How well do first-principles methods describe C16H6O8Pb2 (C2/m)?

Volume: calculated: r²SCAN+rVV10 10.86 Å³/atom | experiment: 11.31 Å³/atom (298 K, diffraction)